First-principles data

* cementite-type Cr3C: r2SCAN meta-GGA volume 10 Å³ per atom
* Ge2Zn2STe3 (space group P4/mmm): r2SCAN meta-GGA volume 23 Å³ per atom
* CaZnOS (space group P63mc): PBEsol+D3(BJ) volume 17 Å³ per atom
* C2H4O2SSe (space group Pc), at p = 1.5 GPa: r2SCAN+rVV10+SOC volume 11 Å³ per atom [measured: C2H4O2SSe (Pc) at ambient pressure: volume 11.87 Å³/atom (173 K, diffraction)]
* In2GeTe4 (space group I-4m2): DFT (PBEsol) volume 30 Å³ per atom
* SrNiTeO6 (space group P312): HSE06 hybrid DFT volume 13 Å³ per atom
* Sr2TiPbO6 (space group R-3): DFT-LDA volume 13 Å³ per atom
* CaMgSc8Cd2Zn4 (space group P2/m): DFT (PBEsol) volume 21 Å³ per atom
* C8H6N2O2S4 (space group P-1): rVV10 volume 12 Å³ per atom [measured: volume 12.81 Å³/atom (298 K, diffraction)]
* MnCoF6 (space group R-3): r2SCAN+rVV10 volume 11 Å³ per atom
* ordered Cd0.75Hg0.25Se (space group R3m): HSE06 hybrid DFT volume 29 Å³ per atom
* Co (space group Fm-3m): DFT (PBEsol) volume 10 Å³ per atom [measured: volume 11.13 Å³/atom (diffraction)]
* Ca2ScPt7P3 (space group I-4m2): HSEsol volume 17 Å³ per atom
* BaSnCuSe3 (space group P21/m), +1% biaxial strain in the (010) plane: r2SCAN meta-GGA volume 28 Å³ per atom
* ordered CdS0.125Se0.875 (space group P3m1): r2SCAN meta-GGA volume 28 Å³ per atom
* PbZnTe2 (space group R-3m), at p = 1.5 GPa: SevenNet-0 (machine-learned potential) volume 28 Å³ per atom
* LiScTaCoCu2Al3 (space group Pm), -1.6% biaxial strain in the (001) plane: DFT (PBEsol) volume 15 Å³ per atom
* PbMoF6 (space group R-3): PET-OMat-S (machine-learned potential) volume 20 Å³ per atom
* YMn2Ni3 (space group P6/mmm): DFT (PBE) volume 15 Å³ per atom
* CsZnCoH6 (space group P312), at 3 GPa: DFT (PBEsol) volume 11 Å³ per atom
* Ru2Co3Ni (space group Pm), at p = 1.5 GPa: r2SCAN meta-GGA volume 12 Å³ per atom
* Hf4Sb2AsP (space group P-3m1): HSE06 hybrid DFT volume 21 Å³ per atom
* AlB4Sb3As2 (space group R3m): PET-MAD-S 1.6 (machine-learned potential) volume 18 Å³ per atom
* AgZn5 (space group Cmmm): HSE12s volume 16 Å³ per atom
* Y4Ni3Pt (space group P4/mmm): r2SCAN meta-GGA volume 20 Å³ per atom
* Cu5Co3Ni6 (space group Cm): PET-OMat-S (machine-learned potential) volume 11 Å³ per atom
* HgPb2Sn3Te5Se (space group Cm): r2SCAN meta-GGA volume 32 Å³ per atom
* PbSrBiSbO6 (space group F-43m): DFT (PBEsol) volume 15 Å³ per atom
* Lu2GeSe (space group R-3m): r2SCAN-L volume 23 Å³ per atom
* SO2 (space group Aea2), at p = 3 GPa: DFT-LDA volume 13 Å³ per atom [measured: SO2 (Aea2) at ambient pressure: volume 18.45 Å³/atom (143 K, diffraction)]
* Cs2PdCdBr6 (space group I4/mmm): r2SCAN meta-GGA volume 34 Å³ per atom
* ordered Cs0.5K1.5S (space group P-4m2): r2SCAN meta-GGA volume 37 Å³ per atom